compound, space group, system, functional, remark, result, measured
zinc-blende ZnS, F-43m, "+1.6% biaxial strain in the (001) plane, other dimensions held", PBEsol, -, directional harmonic mean hole mass ⟨1/mh*⟩⁻¹ 0.348 m₀; strain-induced change in total energy 3.714 meV atom⁻¹, "unstrained ZnS (zincblende, F-43m): hole mass 0.59 m_e (300 K)"
Mg1 Se3 Ti1, R-3, -, PET-OMAD-S (machine-learned potential), without LO-TO splitting, ω_max(Γ) 300 1/cm, -
delta-Al3Ni2, -, at 2 GPa, LDA, -, volume per atom 12.9 Å^3/atom, -
Ga1 N2 Y1, P3m1, -, LDA, -, volume per atom 14.2 Å^3/atom, -
AlB2N2P, I-4m2, "+2.4% biaxial strain in the (001) plane, other dimensions held", LDA, -, "calculated direct gap Eg,dir 1.294 eV", -
wurtzite AlN, P63mc, -, PBEsol on HSE06 bands+SOC, -, "electron mobility averaged over all directions at room temperature 799.8 cm² V⁻¹ s⁻¹; mobility of electrons within the basal plane at room temperature 921.4 cm² V⁻¹ s⁻¹; electron mobility parallel to c at room temperature 556.5 cm² V⁻¹ s⁻¹; μn (∥ stress, 300 K) 921.4 cm² V⁻¹ s⁻¹; mean electron mobility transverse to the applied stress at room temperature 739.0 cm² V⁻¹ s⁻¹; hole mobility μh at room temperature (averaged over directions) 69.03 cm² V⁻¹ s⁻¹", "electron mobility 426 cm²/(V s), hole mobility 14 cm²/(V s) (298 K)"
L1₁-ordered PtCu, -, +1% biaxial strain in the (0001) plane, MEAM (force field), -, lowest ω_opt(Γ) (< 0 if imaginary) 101.3 1/cm, -
Ru1 Si1 W1, F-43m, -, PET-OMAD-S (machine-learned potential), -, isotropic aggregate VP 5.418 km s⁻¹; transverse acoustic velocity vT in polycrystalline form 2.402 km s⁻¹; θD^el 320.6 K, -
Al1 Ir2 Ta1, P4/mmm, -, AM05, -, DOS within ~0.2 eV of EF 0.417 states/eV per atom; avg. Fermi velocity vF 7.125 10⁵ m/s, -
Pd1 Se3 Sr2, Immm, -, PBEsol, -, incompressibility 50 GPa, -
L12 Pt3Ag, -, -, r2SCAN, without LO-TO splitting, ω_max(Γ) 198 1/cm, -
B1 SrS, -, at 4 GPa, GW (G₀W₀@PBE), -, calculated Eg 3.87 eV, SrS (Fm-3m) at ambient pressure: band gap 4.1 eV (298 K)
Mo1 Ti1, Cmmm, -, PBEsol, -, room-temperature resistivity 16.8 uOhm cm, -
K1 Te2 Y1, R-3m, -, PET-MAD-S 1.6 (machine-learned potential), -, volume per atom 35.6 Å^3/atom, -
P1 Sc1, Fm-3m, on the lattice of ScAs, r2SCAN, doubtful, dimensionless electron–phonon coupling λel-ph 0.112; electron mean free path at room temperature 25.88 nm, -
Cu1 Ir1 Ti1 W1, P4mm, -, PET-OMAD-S (machine-learned potential), doubtful: the cell is unstable against strain in DFT, C11 201.9 GPa; C12 265.1 GPa; C13 179.9 GPa; C33 325.2 GPa; C44 117.2 GPa, -
AlB2-type ZrB2, P6/mmm, -1.6% biaxial strain in the (11-20) plane, PBEsol, -, perpendicular strain ε⊥ along the (11-20) normal 0.541 %, -
Ag2 Au1 Sb1, P-3m1, -, PBE, -, DOS within ~0.2 eV of EF 0.320 states/eV per atom; avg. Fermi velocity vF 10.13 10⁵ m/s; polarization-averaged intraband plasma energy 7.824 eV; unscreened plasma energy in the basal plane 8.315 eV; c-axis Drude plasma frequency 6.734 eV; (ρλ)_avg over directions 10.31 10⁻¹⁶ Ω m², -
TiTa2Al, P4/mmm, -, LDA (VWN), -, DOS within ~0.2 eV of EF 1.065 states/eV per atom; avg. Fermi velocity vF 2.919 10⁵ m/s, -
C2 Hf1 Ta1, P-3m1, -, SevenNet-l3i5 (machine-learned potential), without LO-TO splitting, ω_max(Γ) 653 1/cm, -
akimotoite (MgSiO3), R-3, at 9 GPa, PET-OMAD-S (machine-learned potential), -, incompressibility 238 GPa, "MgSiO3 (ilmenite, R-3) at ambient pressure: bulk modulus 210 GPa (298 K, adiabatic)"
RuAgCu2, P4/mmm, -, r2SCAN, -, formation energy from the elements 0.32 eV per atom, -
rock-salt TiN, -, -3.6% uniaxial strain along [110], PBE, -, volume per atom 9.4 Å^3/atom, unstrained TiN (Fm-3m): volume 9.51 Å³/atom (diffraction)
ordered ZnTe0.25S0.75, P-43m, -, WC, -, excess enthalpy over a mechanical mixture of F-43m ZnTe and F-43m ZnS 53.66 meV atom⁻¹, -
AgRu3, I4/mmm, -, r2SCAN, -, volume per atom 14.3 Å^3/atom, -
ordered Mg0.75Zn0.25O, P4/mmm, -2.4% biaxial strain in the (001) plane, PBE, -, "calculated direct gap Eg,dir 3.752 eV", -
H2 Mo1, I4/mmm, on the lattice of TiH2, PET-MAD-S 1.6 (machine-learned potential), doubtful: it relaxed to a cell whose proportions differ from the given one's by over 8%, C44 122.2 GPa; Voigt-Reuss-Hill Poisson ratio ν_VRH 0.249; isotropic aggregate VP 6.666 km s⁻¹; transverse acoustic velocity vT in polycrystalline form 3.855 km s⁻¹; θD^el 659.1 K, -
ordered Mg0.5Zn0.5O, P4/mmm, +3% shear strain between [001] and [100], AM05+U, doubtful, directional harmonic mean hole mass ⟨1/mh*⟩⁻¹ 0.800 m₀, -
In2 Pt1, Fm-3m, -, PET-OMAD-S (machine-learned potential), -, GH 26.67 GPa; Hill Young's modulus EH 73.39 GPa; C11 131.5 GPa; C12 82.12 GPa; C44 28.08 GPa; Voigt-Reuss-Hill Poisson ratio ν_VRH 0.376, -
tetragonal PbTiO3, P4mm, +1.6% biaxial strain in the (001) plane, optB88-vdW, -, strain-induced change in total energy 3.680 meV atom⁻¹; average in-plane stress (tensile positive) 3.136 GPa, -
Li2 Pd1 Sb1, F-43m, -, PBEsol, -, DOS within ~0.2 eV of EF 0.311 states/eV per atom; avg. Fermi velocity vF 8.103 10⁵ m/s; GH 31.78 GPa; Hill Young's modulus EH 83.72 GPa; C11 92.07 GPa; C12 68.36 GPa, -
YAg2In, Fm-3m, -, WC, -, DOS within ~0.2 eV of EF 0.345 states/eV per atom; avg. Fermi velocity vF 7.292 10⁵ m/s, -